Computed values

Cs2B6H6 [Fm-3m, #225] by r2SCAN meta-GGA => volume 16 Å³ per atom; vs measured: volume 15.62 Å³/atom (diffraction)
La2Cd3Sn3 [Pmmm, #47] by r2SCAN meta-GGA => volume 27 Å³ per atom
KLi2VCl6 [R-3] by r2SCAN+U+rVV10 => volume 24 Å³ per atom
C14H16NiO2P2Se4 [P-1, #2] by r2SCAN+rVV10 => volume 12 Å³ per atom; vs measured: volume 12.31 Å³/atom (125 K, diffraction)
Ba5PdAu [C2/c] by r2SCAN meta-GGA => volume 51 Å³ per atom
CoPO4 (cobalt(III) phosphate) [Cmcm, #63] by r2SCAN+U => volume 11 Å³ per atom
HgCd2F6 [P4_2/mnm, #136] by r2SCAN meta-GGA => volume 16 Å³ per atom
Ir2FeAl [P4/mmm, #123] by r2SCAN meta-GGA => volume 14 Å³ per atom
Y5Bi3 [P6_3/mcm, #193] by r2SCAN+rVV10 => volume 29 Å³ per atom; vs measured: Y5Bi3 (Pnma): volume 28.87 Å³/atom (diffraction)
K3Mn2Br5Cl2 [I4/mmm, #139] by r2SCAN+U+rVV10 => volume 30 Å³ per atom
BaCu2Si3 [Cmcm] by r2SCAN meta-GGA => volume 19 Å³ per atom
Rb2NiI5 [I4mm, #107] by r2SCAN+U+rVV10 => volume 41 Å³ per atom